Benchmark for C6H6Cl2KNO3S (P21/c)

### Volume
| source | value | notes |
|---|---|---|
| r2SCAN+rVV10 | 12.28 Å³/atom | calculated |
| expt. | 13.06 Å³/atom | 293 K, diffraction |